DFT results

When V6MnGa (R-3m) is calculated with r2SCAN, the volume is 13.0 A^3/atom.

We ran r2SCAN+rVV10 on CdHgSSe (No. 160) and found that its volume is 27.0 A^3/atom.

When O$_{32}$S$_{7}$SiTe$_{8}$ (No. 1) is calculated with HSE06, the volume is 15.8 A^3/atom.

We ran HSE06+D3 on CdGaPS (No. 160) and found that its volume is 21.8 A^3/atom.

We ran r2SCAN on La2Al2Ge (Cmcm) and found that its volume is 25.9 A^3/atom.

We ran r2SCAN on InPdSb (No. 131) and found that its volume is 22.8 A^3/atom.

We ran r2SCAN on Ho$_{3}$O$_{6}$Sc (No. 148) and found that its volume is 13.9 A^3/atom.

When CuGa$_{2}$Te$_{4}$ (No. 121) is calculated with r2SCAN+rVV10, the volume is 28.8 A^3/atom.

When Ba$_{3}$O$_{8}$Sb$_{2}$ (No. 166) is calculated with r2SCAN, the volume is 17.6 A^3/atom.

When Ca$_{3}$O$_{5}$Ti (No. 140) is calculated with r2SCAN+rVV10, the volume is 12.9 A^3/atom.

We ran r2SCAN on Ba$_{2}$Pd (No. 62) and found that its volume is 38.0 A^3/atom.

We ran r2SCAN on BeLi$_{2}$O$_{4}$Si (No. 82) and found that its volume is 8.8 A^3/atom. When BeLi2O4Si (Pc) is measured, the volume is 8.88 Å³/atom (diffraction).

We ran HSE06 on AlITe (No. 14) and found that its volume is 40.1 A^3/atom.

When HfIrV (No. 74) is calculated with r2SCAN, the volume is 16.1 A^3/atom.

We ran PBEsol on Ta3Cr3N (Fd-3m) and found that its volume is 13.0 A^3/atom.

When Se$_{3}$Tb$_{2}$ (No. 62) is calculated with r2SCAN+rVV10, the volume is 24.5 A^3/atom.